First-principles data

Calculations on a film, in (010) orientation, of AgPtY (~14 Å thick, indexed on the ordered crystal's axes, outermost Y replaced by Lu) with TM yield a work function of 2.97 eV.
Calculations on a (100) film of CaMn2NP (about 7 Å thick (on the ordered crystal's own axes), with Zn for the outermost Mn) with DFT (PBEsol) yield a net spin moment of 0.15 μ_B/atom.
Calculations on Ga2Au4Mg2Sr3 (space group P-3m1, #164) with mBEEF yield an average DOS within approximately ±0.4 eV of the Fermi level of 0.488 states/eV per atom.
With r2SCAN+rVV10, we obtain for the Cu_Pd defect in delta-Al3Pd2 (1/18 substitution) a ΔE_sub of 1.36 eV.
With r2SCAN+D4, we obtain for the (111) surface of K2Po (space group Fm-3m) (19.1 Å film) a theoretical E_g of 2.06 eV.
Calculations on UKO3 (space group Pm-3m, #221) with hybrid DFT (HSE06) yield a theoretical energy gap between occupied and unoccupied states of 3.448 eV and a largest on-site spin moment of 1.067 μB. In experiments on it, the ordered moment is 0.2 μB (for U, low-temperature neutron powder diffraction).
Calculations on a neutral Pt vacancy in BaPtIn5 (space group P4/mmm) (28-atom cell, from the pure elements) with hybrid DFT (HSE06) (remark: doubtful: it includes the strain energy of another functional's geometry) yield an E_form of 2.81 eV.
Calculations on a film, in (110) orientation, of Ni4PtFeMn4 (~9 Å thick, indexed on the ordered crystal's axes, outermost Mn replaced by Co) with DFT (PBEsol) yield a net spin moment of 1.88 μ_B/atom.
With hybrid DFT (HSE06), we obtain for CuAg2Sn3Sb3 (space group R3) (remark: doubtful: it includes the strain energy of another functional's geometry) a formation energy per atom of 0.15 eV/atom.
With DFT (PBEsol), we obtain for the Ga_In^× defect (site 3 of 3) in Ga5In3As8 (space group Pm, #6) (32-atom supercell, referenced to the pure elements) an E_form of -0.20 eV.
Calculations on Al2Ga2Mg(100) surface (space group I4/mmm, #139) (film 6.2 angstroms in thickness) with rMS-RPBEl yield an average DOS within approximately ±0.2 eV of the Fermi level of 0.385 states/eV per atom.
With rev-vdW-DF2, we obtain for GaAl5Pt8Ca4Si2 (space group Cmm2, #35) (far configuration) an average DOS within approximately ±0.4 eV of the Fermi level of 0.476 states/eV per atom.
With r2SCAN+rVV10+SOC, we obtain for the Sb_Ge defect in GeSi7 (space group C2/m, #12) (1/6 substitution) a theoretical energy gap between occupied and unoccupied states of 0.000 eV.
Calculations on the (010) surface of Sc6ZnAl5 (space group Cmmm) (14.2 Å film) with DFT (LDA) yield a work function of 3.91 eV.
With hybrid DFT (HSE06), we obtain for Zr2WTi2C5 (space group R3m) an average DOS within approximately ±0.4 eV of the Fermi level of 0.179 states/eV per atom.
Calculations on the (110) surface of Ir3Zn7 (space group C2/m) (14.7 Å film) with DFT (r2SCAN) yield a work function of 4.36 eV.
Calculations on the Sb_As defect in RuTaBaAs2 (space group I-4m2, #119) (1/10 substitution) with r2SCAN+SOC (remark: doubtful: it includes the strain energy of another functional's geometry) yield a ΔE_sub of 1.00 eV.
Calculations on ScGeO (space group P4/nmm, #129) with hybrid DFT (HSE06) yield an average DOS within approximately ±0.4 eV of the Fermi level of 0.159 states/eV per atom.
Calculations on Zr3HfN2 (space group Amm2, #38) with DFT (LDA) yield a theoretical E_g of 0.00 eV.
Calculations on the (10-10) surface of ReB2-type WB2 (space group P63/mmc) (10.1 Å film) with PET-MAD-S 1.6 (machine-learned potential) yield a surface energy σ of 3.56 J m-2.
With HISS, we obtain for the O_i^× defect in MnSc6As2 (space group P-62m, #189) (27-site supercell) an average DOS within approximately ±0.4 eV of the Fermi level of 0.510 states/eV per atom.
Calculations on the (010) surface of Hf3Mo2Pd (space group Cmmm) (6.9 Å film) with HISS (remark: doubtful: it includes the strain energy of another functional's geometry) yield a surface energy σ of 2.90 J m-2.
Calculations on the Co_Rh defect in RhLaCa2 (space group Cmcm, #63) (1/6 substitution) with DFT (r2SCAN) yield an average DOS within approximately ±0.4 eV of the Fermi level of 0.735 states/eV per atom.
With DFT (PBEsol), we obtain for Zn2CdMg2S5(100) surface (space group I-4m2, #119) (film 5.9 angstroms in thickness) an electron affinity χ of 3.65 eV.